Simulation summary

GGA-PBEsol predicts that ordered Si₁.₅Sn₀.₂₅Ge₀.₂₅C (space group P1) has a formation energy of 0.2 eV/atom.

PET-OMat-S (machine-learned potential) gives gallium-site cadmium in ScIn₂GaO₆ (space group R3) (1 out of 4) a substitution energy of 2.9 eV.

r²SCAN predicts that PdNiSi (space group P3m1) has a density of states within about 0.2 eV of the Fermi level of 0.465 states/eV per atom.

As measured, InP (F-43m) has a volume of 25.41 Å³/atom (diffraction). r2SCAN+D3(BJ) predicts that cubic indium phosphide (space group F-43m) has a volume of 25 Å³/atom.

rVV10 gives germanium-site indium in MgGe₂Br₆ (space group P-3m1) (1 out of 8) (remark: doubtful: the moment doesn't fit the electron count, so bands are partly filled on this k-mesh) a net spin moment of the cell of 0.556 μB and a largest spin moment on one atom of 0.166 μB.

PBE+D3(BJ) predicts that a sheet of VSnS₄ (space group C2/m) (2 ML) has a density of states within about 0.2 eV of the Fermi level of 0.393 states/eV per atom, a spin polarisation near the Fermi level of 71.08 % and a largest spin moment on one atom of 0.806 μB.

GGA-PBE predicts that NiIr₃ (space group Pm-3m) has a bulk modulus of 301 GPa.

LAK predicts that In4SnGeSi2O14 (space group Cm) has a mean electron effective mass of 0.32 m_e.

rVV10 gives a sheet of r-boron nitride (space group R3m) (2 ML) a cleavage energy of 0.5 J/m2.

LDA gives a (110)-oriented Hf₂MnCo surface (space group P4/mmm) (4.4-Å-thick slab) (remark: doubtful) a work function of 3.7 eV.

r²SCAN predicts that a (101) film of Al₂Cu (≈8-Å-thick layer) has a calculated band gap of 0.0 eV.

GGA-PBEsol gives magnesium-site gold (site 3 of 7) in ordered Cd₀.₁₂₅Mg₀.₈₇₅S₀.₇₅Te₀.₂₅ (space group P3m1) (14.3% Au substitution) a lattice constant a of 4.105 Å, a lattice constant c of 27.25 Å, a mean distance from the doped site to its 4 nearest neighbours of 2.611 Å and a change in volume per atom of -1.356 %.

LDA predicts that pyrochlore indium germanate (remark: doubtful: it includes the strain energy of another functional's geometry) has a formation energy of -2.0 eV/atom.

GGA-PBE predicts that a (100)-oriented Zr₂N surface (space group P4₂/mnm) (10.7-Å-thick slab) (remark: doubtful: it includes the strain energy of another functional's geometry) has a surface energy of 2.4 J/m2.

rev-vdW-DF2 predicts that a sheet of MnFeTe₂ (space group P-4m2) (4 ML) has a net magnetic moment of 1.0 μB/atom.

r²SCAN predicts that ordered BaZr₀.₅Ti₀.₅O₃ (space group P4/mmm) has a formation energy of -3.5 eV/atom.

PBE+D3 predicts that phosphorus-site arsenic in ordered In₀.₅Al₀.₅P₀.₅Sb₀.₅ (space group R3m) (1 out of 7) has a substitution energy of 0.0 eV.

GGA-PBEsol gives a (100)-oriented Al₃As₂Sb surface (space group Imm2) (8.3-Å-thick slab) a surface energy of 0.7 J/m2.

r²SCAN predicts that a (001)-oriented pyrite-type gold diantimonide surface (6.8-Å-thick slab) has a density of states within about 0.2 eV of the Fermi level of 0.613 states/eV per atom.

GGA-PBEsol gives cadmium thiogallate (space group Ama2) a formation energy of -0.7 eV/atom.

PBE+D3(BJ) predicts that a (10-10)-oriented Ga₃AlIn₂N₆ surface (space group P31m) (4.9-Å-thick slab) has a calculated band gap of 0.8 eV.

PET-OMat-S+D3(BJ) (machine-learned potential) predicts that a sheet of alpha-platinum dioxide (space group P6₃mc) (4 ML) has a cleavage energy of 0.5 J/m2.

HSE predicts that the (010) surface of TiSiN2O (space group Cc) (11.6 Å film) has a calculated smallest direct gap of 3.063 eV.

GGA-PBE gives ordered MgIn₀.₅Ga₁.₅O₄ (space group R-3m) a mean electron effective mass of 0.27 m_e.

GGA-PBEsol gives magnesium-site lanthanum (site 2 of 2) in ordered Mg₀.₅Cd₀.₂₅Zn₀.₂₅O (space group Cm) (1 out of 8) a calculated widest gap near the Fermi level of 0.931 eV and a calculated gap between filled and empty levels of 0.000 eV.

GGA-PBE gives a (11-20)-oriented ordered Si₀.₅Ge₀.₂₅Sn₀.₂₅ surface (space group P3m1) (6.1 Å film with H-terminated surfaces) a distance between the film's outermost nuclei other than H of 4.334 Å and a shortest distance between two atoms other than H of 2.371 Å.

PET-OMat-S (machine-learned potential) predicts that the (11-20) surface of Ga4AlP5 (space group R3m) (3.8 Å film) has a surface energy of 0.6 J/m2.

LDA gives a (110)-oriented NbCo₂Al surface (space group P4/mmm) (3.9-Å-thick slab) a calculated band gap of 0.0 eV.

GGA-PBEsol gives the (100) surface of Ni2Cu5 (space group C2/m) (12.3 Å film) a mean distance to the nearest neighbour of 2.449 Å, a distance between the film's outermost nuclei of 11.58 Å and a shortest distance between two atoms of 2.387 Å.

PBE+D3(BJ) predicts that a sheet of InGaSSe (space group R3m) (1 layer) has a cleavage energy of 0.3 J/m2.

PBE+D3(BJ) predicts that a sheet of P-copper tungsten sulfide (4 ML) has a cleavage energy of 0.4 J/m2.

WC gives silicon-site indium in WGeSi (space group I4mm) (20% In substitution) a density of states within about 0.4 eV of the Fermi level of 0.273 states/eV per atom.